Simulation summary

crystal & space group & case & theory & remark & result & expt. \\
\hline
Sn$_3$SiS$_4$Se$_4$ & P2/m & - & HSE06+D3(BJ) & - & calculated smallest valence-to-conduction band gap at the same k-point 1.705 eV & - \\
Zr4FeN2 & Cmcm & spins ferromagnetic & SOGGA & doubtful: it includes the strain energy of another functional's geometry & formation energy per atom -1.2 eV/atom & - \\
potassium hexachlorocadmate & R-3c & -3% equibiaxial strain in (0001) & OFR2 & - & calculated E$_g$ 4.2 eV & - \\
K2NiF4-type strontium orthostannate & I4/mmm & at 6 gigapascals & PBEsol & - & effective mass of electrons 0.36 m0 & - \\
NiRu$_3$Co$_2$ & Amm2 & +4.5% equibiaxial strain in (100) & MGGAC & - & D(E) averaged from about 0.2 eV below to about 0.2 eV above E$_F$ 0.957 states/eV per atom; spin polarisation of the electronic states near the Fermi level 4.57 %; maximum atom-resolved spin moment 1.974 μ_B & - \\
Sc$_2$NiGaO$_6$ & R3 & - & CHGNet 0.3.0 (machine-learned potential) & - & minimum optical phonon frequency ω$_{min}$ at the Γ point (imaginary modes negative) 128.0 cm-1 & - \\
Ti$_4$SiC$_5$ & R3m & - & GFN1-xTB (tight binding) & doubtful: it relaxed to a cell whose proportions differ from the given one's by over 8% & minimum optical phonon frequency ω$_{min}$ at the Γ point (imaginary modes negative) 12.94 cm-1 & - \\
YCo2P2 & P4/nmm & - & r²SCAN & - & calculated density 6.497 g/cm3; mean nearest-neighbour (NN) spacing 2.385 Å; a-axis length 3.912 Å; c-axis lattice parameter 8.975 Å; mean first-shell distance at the Co site 2.250 Å & - \\
Ca2SrCuO4 & Cmmm & - & TPSS & - & D(E) averaged from about 0.2 eV below to about 0.2 eV above E$_F$ 0.090 states/eV per atom & - \\
La$_6$C$_2$SnSb & Fm-3m & - & PBEsol & - & D(E) averaged from about 0.2 eV below to about 0.2 eV above E$_F$ 0.642 states/eV per atom; Voigt–Reuss–Hill shear modulus 41.99 GPa; aggregate Young's modulus Y (VRH) 104.4 GPa; elastic stiffness constant C$_{11}$ 139.9 GPa; elastic stiffness constant C$_{12}$ 31.65 GPa; elastic stiffness constant C$_{44}$ 35.40 GPa & - \\
C$_8$H$_6$I$_4$ & P-1 & at 1.5 gigapascals & rVV10 & - & calculated E$_g$ 2.0 eV & - \\
LaCr2Si2 & I4/mmm & -1.6% uniaxial strain along [110] & MACE-MPA-0 (machine-learned potential) & - & V/N 18 A^3/atom & - \\
Co$_4$PtRh$_3$ & R3m & at 10 gigapascals & BEEF-vdW & - & magnetic moment 1.0 μB per atom & - \\
Mn2Co3Ga & P-3m1 & - & SOGGA & - & formation energy per atom -0.2 eV/atom & - \\
Al$_4$GeSb$_2$Se & I-42m & - & HSE06 & - & calculated E$_g$ 1.4 eV & - \\
AlPSnS & P3m1 & - & LDA & doubtful: the gap is so narrow that the bands may be inverted & effective mass of electrons 0.38 m0 & - \\
hcp aluminum & P6$_3$/mmc & [0001]–[11-20] shear strain: +3.6% & PBEsol & doubtful: the k-mesh, or the interpolation on it, may be too coarse & strain-induced change in total energy 1.393 meV atom⁻¹; shear component of the stress tensor 0.725 GPa & - \\
NiAs-type BaO & P63/mmc & on the lattice of RaO & r²SCAN & - & hole effective mass (harmonic mean over directions) 0.934 m0; median energy of optical excitations 7.437 eV & - \\
Sr$_2$FeZnO$_6$ & Fm-3m & at 9 gigapascals & TM & - & V/N 11 A^3/atom & - \\
FeCo4Pt & F-43m & - & r²SCAN & - & V/N 12 A^3/atom & - \\
AlCrRh4Ga2 & P4/mmm & at 12 GPa & PBEsol+DMFT & - & calculated E$_g$ 0.0 eV & - \\
zinc bromide & - & 2D sheet & HSE06@PBE & - & calculated smallest valence-to-conduction band gap at the same k-point 4.989 eV & - \\
Ag$_2$NiAu & P4/mmm & at 4.5 gigapascals & HISS+SOC & - & average band velocity magnitude at E$_F$ 8.717 10⁵ m/s & - \\
CrCu$_2$ & I4/mmm & - & HSE06 & not the ground state; doubtful & calculated E$_g$ 0.0 eV & - \\
tetragonal barium tungstate & - & [001]–[110] shear strain: +2.25% & HSE06+BSE & - & ground-state direct-exciton binding energy 2.071 eV; lowest bright exciton energy 4.649 eV; n(589 nm) with excitonic effects 1.919 & unstrained BaWO4 (I41/a): refractive index 1.84 \\
Mn$_3$IrSi & P2$_1$2$_1$2$_1$ & - & PBE & - & maximum atom-resolved spin moment 2.990 μ_B & Mn3IrSi (P213): ordered moment 2.92 μB (for Mn, 5 K, powder neutron diffraction) \\
Cu$_4$CdHgSn$_2$Te$_8$ & Amm2 & - & r²SCAN & - & formation energy per atom -0.2 eV/atom & - \\
C$_4$H$_8$I$_4$Sn & P-42$_1$c & at 3 gigapascals & r²SCAN+D3(BJ) & - & relative change in volume ΔV/V$_0$ -14.80 % & - \\
Nb$_4$CrMoB$_4$ & P4/m & using the Nb$_4$CrCuB$_4$ cell parameters & PBEsol & - & D(E) averaged from about 0.2 eV below to about 0.2 eV above E$_F$ 0.331 states/eV per atom; Voigt–Reuss–Hill shear modulus 214.9 GPa; aggregate Young's modulus Y (VRH) 525.5 GPa; elastic stiffness constant C$_{11}$ 627.8 GPa; elastic stiffness constant C$_{12}$ 152.5 GPa; elastic stiffness constant C$_{13}$ 189.2 GPa & - \\
PtNO$_2$F$_6$ & Cmmm & at 2 gigapascals & rev-vdW-DF2 & - & R at 589 nm 17.20 %; RI at 589 nm 2.121; absorption index k at 589 nm 0.711; RI at 193 nm 2.706; absorption index k at 193 nm 1.063 & - \\
Si$_3$TeO$_8$ & C2 & using the TeSe$_3$O$_8$ cell parameters & SCAN+rVV10 & - & effective mass of electrons 1.63 m0 & - \\
SnZnTe$_2$ & P3m1 & - & PET-MAD-S 1.6+D3(BJ) (machine-learned potential) & - & bulk modulus 25 GPa & - \\